GaBP<sub>2</sub> (P-4m2) | PBE | harmonic mean of the directional hole effective masses: 0.244 m_e
CsCl-type ScRu | r2SCAN | ΔE<sub>f</sub>: -0.58 eV per atom [experimental value: formation enthalpy = -89 kJ/mol (give or take 0.023, by direct synthesis calorimetry)]
CSi<sub>3</sub> (P-4m2) | PBE | average volume per atom: 14.9 Å³/atom
B2 TiFe | r2SCAN | density of states within about 0.2 eV of the Fermi energy: 0.204 states/eV per atom | average Fermi velocity: 5.314 10⁵ m/s
BP (P-6m2) | PBEsol on HSE06 bands + SOC | directionally averaged electron mobility at 300 K: 908.0 cm²/Vs | basal-plane electron mobility at 300 K: 1273 cm²/Vs | electron mobility parallel to c at 300 K: 178.1 cm²/Vs | p-type carrier mobility at 300 K (orientational average): 426.5 cm²/Vs | mobility of holes parallel to the basal plane at T = 300 K: 601.2 cm²/Vs | hole mobility μ<sub>h</sub> along [001] at 300 K: 77.02 cm²/Vs [experimental value: BP (F-43m): hole mobility = 500 cm²/(V s) (300 K, drift mobility, purest material); BP (adamantine, F-43m): hole mobility = 500 cm²/(V s) (300 K, Hall mobility); BP (zincblende, F-43m): electron mobility = 40 cm²/(V s) (300 K, approximate), electron mobility = 120 cm²/(V s)]
Ti<sub>2</sub>AlC MAX phase, +1% biaxial strain in the (0001) plane | PBE | calculated E<sub>g</sub>: 0.00 eV [experimental value: unstrained Ti2AlC (MAX phase, P63/mmc): band gap = 0 eV (a metal, no gap)]
OsSe2 (Pa-3) | PET-OMAD-S (machine-learned potential) | v<sub>L</sub> (polycrystal): 5.126 km/s | isotropic aggregate V<sub>S</sub>: 2.983 km/s | Debye temperature derived from elastic moduli: 380.1 K
MgHg<sub>2</sub>Te<sub>3</sub> (I-4m2), on the lattice of MgCd2Te3 | HSE06@PBE | calculated E<sub>g</sub>: 0.93 eV
YCu (Pm-3m) | LDA | density of states within about 0.2 eV of the Fermi energy: 0.577 states/eV per atom | average Fermi velocity: 5.880 10⁵ m/s | isotropically averaged Drude plasma energy: 5.326 eV | direction-averaged ρλ: 10.89 10⁻¹⁶ Ω m²
Cr (Im-3m) | PBE | average volume per atom: 11.5 Å³/atom [experimental value: volume = 11.99 Å³/atom (diffraction)]
moissanite-6H (SiC), +0.8% uniaxial strain along [0001] | PET-OMAD-S (machine-learned potential) | direction-averaged lattice contribution to the thermal conductivity at 300 K: 343.4 W/(m·K) | κ<sub>ph</sub>(300 K) perpendicular to the c axis: 386.4 W/(m·K) | c-axis component of the lattice thermal conductivity tensor at 300 K: 257.4 W/(m·K) | average κ<sub>L</sub> at 300 K (isotopically pure): 386.5 W/(m·K) [experimental value: SiC (6H, P63mc): thermal conductivity = 4.9 W/(cm K), or 490 W/(m K) (single crystal, in the basal plane, 300 K, n-type, N impurity 1e17 per cm3, longitudinal heat flow); unstrained SiC (6H, P63mc): thermal conductivity = 5 W/(cm K) (300 K), thermal conductivity = 273 W/(m K) (single crystal, along c, 300 K, semi-insulating)]
ZnCNi<sub>3</sub> (Pm-3m) | PBE | density of states within about 0.2 eV of the Fermi energy: 0.837 states/eV per atom
Cs<sub>3</sub>NaF<sub>4</sub> (Pm-3m) | PBEsol (remark: doubtful: the cell and its end members may not have kept one structure) | ΔE<sub>mix</sub> vs. Fm-3m CsF and Fm-3m NaF: 129.1 meV atom⁻¹
YRu<sub>3</sub>B<sub>2</sub> (P6/mmm) | PET-OMAD-S (machine-learned potential) | bulk modulus K: 226 GPa
NbVC (P3m1) | PBE | average volume per atom: 12.6 Å³/atom
InP, at 4 GPa | GW (G0W0 from PBE) | calculated E<sub>g</sub>: 1.54 eV [experimental value: InP (sphalerite, F-43m) at ambient pressure: band gap = 1.35 eV (at Γ)]